Calculated properties

Formula  Space group  Method  Remark  Result  measured
Ba3GeO5  P-43m, No. 215  DFT-PBEsol  -  polycrystalline shear modulus in the Voigt-Reuss-Hill approximation 24.26 GPa; E_Hill 65.94 GPa; c11 101.2 GPa; c12 66.22 GPa; c44 30.23 GPa  -
ScTiPt4Al2  P4/mmm, No. 123  MACE-MPA-0 (machine-learned potential)  doubtful: it relaxed to a cell whose proportions differ from the given one's by over 8%  polycrystalline shear modulus in the Voigt-Reuss-Hill approximation 46.08 GPa; E_Hill 127.2 GPa; c11 222.8 GPa; c12 127.5 GPa; c13 166.6 GPa; c33 247.5 GPa  -
W3MoC2Si2  P3m1  PET-OMat-S (machine-learned potential)  -  polycrystalline shear modulus in the Voigt-Reuss-Hill approximation 97.46 GPa; E_Hill 256.7 GPa; c11 321.6 GPa; c12 159.4 GPa; c13 200.9 GPa; c33 347.8 GPa  -
BaLaAl2O6  Fm-3m, No. 225  SevenNet-l3i5 (machine-learned potential)  -  polycrystalline shear modulus in the Voigt-Reuss-Hill approximation 78.38 GPa; E_Hill 203.3 GPa; c11 234.6 GPa; c12 132.6 GPa; c44 104.5 GPa; Voigt-Reuss-Hill Poisson ratio ν_VRH 0.297  -
YScSi2O7  C2, No. 5  DFT-PBEsol  -  polycrystalline shear modulus in the Voigt-Reuss-Hill approximation 63.95 GPa; E_Hill 168.1 GPa; highest Γ-point phonon frequency of the simulation cell 1053 1/cm; energy of mixing ΔE_mix (reference states: Y2Si2O7 and Sc2Si2O7, both in space group C2/m) -0.378 meV/atom; Voigt-Reuss-Hill Poisson ratio ν_VRH 0.314; speed of sound (longitudinal, polycrystalline) 7.922 km s⁻¹  -
C54 RuAl2  -  DFT-PBEsol  -  polycrystalline shear modulus in the Voigt-Reuss-Hill approximation 110.1 GPa; E_Hill 274.4 GPa; Voigt-Reuss-Hill Poisson ratio ν_VRH 0.246; speed of sound (longitudinal, polycrystalline) 7.226 km s⁻¹; transverse elastic wave velocity in the polycrystal 4.194 km s⁻¹; Debye temperature from elastic wave velocities 579.0 K  Debye temperature = 520 K (orthorhombic TiSi2 type, ceramic, from elastic constants, ultrasonic pulse echo)
RbSnAs  P3m1, No. 156  PET-MAD-S 1.6 (machine-learned potential)  -  polycrystalline shear modulus in the Voigt-Reuss-Hill approximation 16.19 GPa; E_Hill 40.62 GPa; c11 53.42 GPa; c12 13.75 GPa; c13 17.33 GPa; c33 44.57 GPa  -
Fe4Al3Ge  Im-3m  MACE-MPA-0 (machine-learned potential)  -  polycrystalline shear modulus in the Voigt-Reuss-Hill approximation 98.54 GPa; E_Hill 246.5 GPa; highest Γ-point phonon frequency of the simulation cell 371.8 1/cm; energy of mixing ΔE_mix (reference states: FeAl and FeGe, both in space group Pm-3m) -32.64 meV/atom; Voigt-Reuss-Hill Poisson ratio ν_VRH 0.251; speed of sound (longitudinal, polycrystalline) 6.627 km s⁻¹  -
Ge2SSe3  C2  PET-OMat-S (machine-learned potential)  -  polycrystalline shear modulus in the Voigt-Reuss-Hill approximation 10.03 GPa; E_Hill 24.66 GPa; Voigt-Reuss-Hill Poisson ratio ν_VRH 0.229; speed of sound (longitudinal, polycrystalline) 2.683 km s⁻¹; transverse elastic wave velocity in the polycrystal 1.590 km s⁻¹; Debye temperature from elastic wave velocities 170.9 K  -
Au2In7Sn  P1  PET-OMat-S (machine-learned potential)  -  polycrystalline shear modulus in the Voigt-Reuss-Hill approximation 8.71 GPa; E_Hill 24.65 GPa; highest Γ-point phonon frequency of the simulation cell 126.7 1/cm; energy of mixing ΔE_mix (reference states: AuSn4 and AuIn4, both in space group Ccce) -4.007 meV/atom; Voigt-Reuss-Hill Poisson ratio ν_VRH 0.415; speed of sound (longitudinal, polycrystalline) 2.669 km s⁻¹  -
CsLiSnBr5Cl  P1, No. 1  DFT-PBEsol  -  polycrystalline shear modulus in the Voigt-Reuss-Hill approximation 4.79 GPa; E_Hill 12.65 GPa; highest Γ-point phonon frequency of the simulation cell 281.6 1/cm; energy of mixing ΔE_mix (reference states: CsLiSnCl6 and CsLiSnBr6, both in space group P312) -0.403 meV/atom; Voigt-Reuss-Hill Poisson ratio ν_VRH 0.321; speed of sound (longitudinal, polycrystalline) 2.256 km s⁻¹  -
AgCr4NiTe8  F-43m, No. 216  PET-OMat-S (machine-learned potential)  -  polycrystalline shear modulus in the Voigt-Reuss-Hill approximation 14.98 GPa; E_Hill 41.02 GPa; c11 77.92 GPa; c12 39.50 GPa; c44 12.67 GPa; Voigt-Reuss-Hill Poisson ratio ν_VRH 0.369  -
SrInClBr2  P2_1/m, No. 11  DFT-PBEsol  -  polycrystalline shear modulus in the Voigt-Reuss-Hill approximation 6.73 GPa; E_Hill 17.33 GPa; Voigt-Reuss-Hill Poisson ratio ν_VRH 0.288; speed of sound (longitudinal, polycrystalline) 2.352 km s⁻¹; transverse elastic wave velocity in the polycrystal 1.284 km s⁻¹  -
ordered NaGaS1.5Se0.5  C2, No. 5  PET-OMAD-S (machine-learned potential)  -  polycrystalline shear modulus in the Voigt-Reuss-Hill approximation 10.24 GPa; E_Hill 27.76 GPa; Voigt-Reuss-Hill Poisson ratio ν_VRH 0.355; speed of sound (longitudinal, polycrystalline) 3.778 km s⁻¹; transverse elastic wave velocity in the polycrystal 1.789 km s⁻¹; Debye temperature from elastic wave velocities 209.6 K  -
Ti2AlRh  P4/mmm, No. 123  MACE-MPA-0 (machine-learned potential)  doubtful: it relaxed to a cell whose proportions differ from the given one's by over 8%  polycrystalline shear modulus in the Voigt-Reuss-Hill approximation 34.72 GPa; E_Hill 96.58 GPa; c11 159.5 GPa; c12 141.4 GPa; c13 135.6 GPa; c33 187.5 GPa  -
Sc3Ru3BP2  P-62m  PET-OMat-S (machine-learned potential)  -  polycrystalline shear modulus in the Voigt-Reuss-Hill approximation 112.2 GPa; E_Hill 277.3 GPa; c11 344.4 GPa; c12 100.0 GPa; c13 111.5 GPa; c33 251.5 GPa  -
KRbSrCd2S4  Cm, No. 8  DFT-PBEsol  -  polycrystalline shear modulus in the Voigt-Reuss-Hill approximation 13.34 GPa; E_Hill 34.12 GPa; highest Γ-point phonon frequency of the simulation cell 295.8 1/cm; energy of mixing ΔE_mix (reference states: Rb2SrCd2S4 and K2SrCd2S4, both in space group C2/m) 0.814 meV/atom; Voigt-Reuss-Hill Poisson ratio ν_VRH 0.279; speed of sound (longitudinal, polycrystalline) 3.377 km s⁻¹  -
SrCa2Te3  P-3m1, No. 164  PET-OMAD-S (machine-learned potential)  -  polycrystalline shear modulus in the Voigt-Reuss-Hill approximation 23.54 GPa; E_Hill 57.69 GPa; c11 63.80 GPa; c12 16.52 GPa; c13 23.82 GPa; c33 59.18 GPa  -
V2Ru  P-3m1  PET-OMat-S (machine-learned potential)  -  polycrystalline shear modulus in the Voigt-Reuss-Hill approximation 99.53 GPa; E_Hill 260.4 GPa; c11 347.7 GPa; c12 156.7 GPa; c13 172.0 GPa; c33 338.8 GPa  -
Ba2PtSe  R-3m, No. 166  PET-MAD-S 1.6+D3(BJ) (machine-learned potential)  -  polycrystalline shear modulus in the Voigt-Reuss-Hill approximation 23.17 GPa; E_Hill 58.55 GPa; c11 68.71 GPa; c12 22.78 GPa; c13 30.29 GPa; c33 67.54 GPa  -
Tl2NaIrF6  Fm-3m, No. 225  PET-MAD-S 1.6 (machine-learned potential)  -  polycrystalline shear modulus in the Voigt-Reuss-Hill approximation 25.01 GPa; E_Hill 64.40 GPa; c11 97.50 GPa; c12 26.97 GPa; c44 19.82 GPa; Voigt-Reuss-Hill Poisson ratio ν_VRH 0.287  -
Ga7NP3As3  R3m, No. 160  PET-OMat-S (machine-learned potential)  -  polycrystalline shear modulus in the Voigt-Reuss-Hill approximation 39.76 GPa; E_Hill 100.5 GPa; c11 123.7 GPa; c12 51.00 GPa; c13 33.08 GPa; c33 155.4 GPa  -
GeAl2O4  Ama2, No. 40  MACE-MPA-0 (machine-learned potential)  -  polycrystalline shear modulus in the Voigt-Reuss-Hill approximation 32.37 GPa; E_Hill 83.02 GPa; highest Γ-point phonon frequency of the simulation cell 969.9 1/cm; Voigt-Reuss-Hill Poisson ratio ν_VRH 0.282; speed of sound (longitudinal, polycrystalline) 5.859 km s⁻¹; transverse elastic wave velocity in the polycrystal 3.228 km s⁻¹  -
Li5PSe  P4/mmm, No. 123  MACE-MPA-0 (machine-learned potential)  -  polycrystalline shear modulus in the Voigt-Reuss-Hill approximation 30.95 GPa; E_Hill 74.49 GPa; c11 94.26 GPa; c12 1.23 GPa; c13 30.21 GPa; c33 65.00 GPa  -